Simulation summary

MnGaNO [Pca21]
functional: PBEsol+DMFT
remark: not the ground state
largest screened d-shell local moment in the paramagnetic phase: 4.807 μ_B
largest unscreened (instantaneous) d-shell local moment: 4.827 μ_B

Mg2Y3Al [P-3m1]
functional: HSE
near-Fermi-level density of states (DOS, window half-width ≈ 0.2 eV): 0.663 states/eV per atom

Pd2AlGe [P21/c]
functional: HISS+SOC
calculated energy gap: 0.00 eV

TaW3Ni2 [Cmmm]
functional: r2SCAN+rVV10
near-Fermi-level density of states (DOS, window half-width ≈ 0.2 eV): 0.633 states/eV per atom

CdAl4Sb4Se [R3m], under uniaxial strain of +2.4% in the [11-20] direction, other dimensions fixed
functional: r²SCAN
electron band mass: 0.13 m₀

NbNi2Al5 [I4/mmm]
functional: LDA
remark: doubtful: it includes the strain energy of another functional's geometry
formation enthalpy: -0.55 eV/atom

CsCu2Br3 [Cmcm]
functional: LDA
calculated energy gap: 1.74 eV
experimental value: optical gap = 3.89 eV (powder, photoluminescence excitation peak at room temperature)

Au6In5 [C2/m], -4.5% uniaxial strain along [100], other dimensions held
functional: HSE
calculated energy gap: 0.00 eV

Mg2AgAlTe4 [I-42m], -1% (100) biaxial strain
functional: DSH
calculated energy gap: 2.97 eV

MgY2Ni4Si3 [P-4m2], +1.5% biaxial strain in the (110) plane
functional: LDA
near-Fermi-level density of states (DOS, window half-width ≈ 0.2 eV): 0.681 states/eV per atom

C18H16N4O2 [P-1], at 4 gigapascals
functional: optB86b-vdW
remark: doubtful
hole effective mass (harmonic mean over directions): 3.205 m₀

Zr4HfTaMo2C8 [C2/m], -2% (001) biaxial strain
functional: PET-OMat-S (machine-learned potential)
atomic volume: 11.6 A^3/atom

Ca2MnI6 [P-31m]
functional: rev-vdW-DF2+SOC
calculated energy gap: 1.62 eV

CaCoCu4O6 [Pmm2]
functional: GGA-PBEsol
near-Fermi-level density of states (DOS, window half-width ≈ 0.4 eV): 0.551 states/eV per atom
spin polarisation near the Fermi level: -25.30 %
largest local spin magnetic moment μ_spin: 2.371 μ_B

Cd2As3I [C2/c], +2% (010) biaxial strain
functional: r²SCAN
electron band mass: 0.28 m₀

CuHg2AlSe4 [I-42m]
functional: PET-OMat-S (machine-learned potential)
lowest zone-center optical phonon frequency (negative if imaginary): 29.36 1/cm

Ca3In2Ge4 [C2/m]
functional: GGA-PBEsol
formation enthalpy: -0.46 eV/atom

CoPt6Sn [P4/mmm]
functional: PET-OMat-S (machine-learned potential)
formation enthalpy: -0.19 eV/atom

Hf4MnFe3 [P4/mmm], at 4 gigapascals
functional: PBEsol+DMFT
largest screened d-shell local moment in the paramagnetic phase: 0.540 μ_B
largest unscreened (instantaneous) d-shell local moment: 1.906 μ_B
m*/m_band: 1.450

Ga8Si3GeO4 [C2], +1.5% biaxial strain in the (100) plane
functional: GGA-PBEsol
atomic volume: 16.9 A^3/atom

cubic perovskite sodium niobium oxide, at 8 gigapascals
functional: GGA-PBEsol
remark: doubtful
hole effective mass (harmonic mean over directions): 1.547 m₀

AgMnSe2 [R3m]
functional: LDA
remark: doubtful: it relaxed to a cell whose proportions differ from the given one's by over 8%
magnetic moment per atom: 0.55 μ_B/atom

AgGaSO [P1], P1 configuration, 55% heteroatomic pairs
functional: GGA-PBEsol
remark: doubtful: a label or description may not fit the structure that was computed
calculated energy gap: 0.53 eV

Fr2TeCl6 [Fm-3m]
functional: LAK
photon energy at which the absorption coefficient reaches 10 μm⁻¹: 3.190 eV
spectral reflectance at 589 nm: 13.24 %
refractive index at 589 nm: 2.144
extinction coefficient k at 589 nm: 0.000
refractive index at 193 nm: 0.361
extinction coefficient k at 193 nm: 0.909